DFT results

Task: estimate the r2SCAN result for Zr$_3$NiIrAuAl$_3$ (space group P-6).
Answer: stiffness matrix element C$_{11}$ 248 GPa, stiffness matrix element C$_{12}$ 88.1 GPa, stiffness matrix element C$_{13}$ 127 GPa, stiffness matrix element C$_{33}$ 210 GPa and stiffness matrix element C$_{44}$ 102 GPa

Q: What does r2SCAN give for hexagonal Y$_3$Ge$_5$ (space group P-62c)?
A: The bare Drude plasma energy is 3.28 eV, the minimum unscreened ħω_p over polarizations is 2.72 eV, the lowest-energy plasmon is 15.47 eV, the solar absorptance of an opaque sample is 43 %, the daylight transmittance of a 10 nm film is 16 % and the spectral width of the hyperbolic regime is 0.00 eV.

Task: estimate the r2SCAN result for Er$_3$FeGe$_3$ (space group Cmcm).
Answer: electronic density of states at the Fermi level N(E$_F$) 0.53 per eV per atom

As measured, ZrIr2 (Fd-3m) has a volume of 16.61 Å³/atom (diffraction).
Task: estimate the r2SCAN result for ZrIr$_2$ (space group I4$_1$/amd).
Answer: mean atomic volume 16.2 Å³ per atom

Task: estimate the r2SCAN result for HfFeSn (space group P-62m).
Answer: ρλ along the worst axis 92.1 ×10⁻¹⁶ Ω m²

Q: What does r2SCAN give for Ag$_6$ZnGa$_8$ (space group R-3)?
A: The Ag 4d orbital occupancy per atom is 9.7, the occupied Ag 4d band center relative to the Fermi level is -5.59 eV, the Zn 3d orbital occupancy per atom is 10, the occupied Zn 3d band center relative to the Fermi level is -7.83 eV, the Ga 4s orbital occupancy per atom is 1.3 and the occupied Ga 4s band center relative to the Fermi level is -6.19 eV.

Experimentally, NbClF8 (Pcca) has a volume of 15.18 Å³/atom (diffraction).
Task: estimate the r2SCAN+rVV10 result for NbClF$_8$ (space group Pcca).
Answer: mean atomic volume 14.4 Å³ per atom

Q: What does r2SCAN give for MnGaCr$_4$S$_8$ (space group F-43m)?
A: The reflectance dip wavelength is 410 nm and the reflectivity at the dip wavelength is 27 %.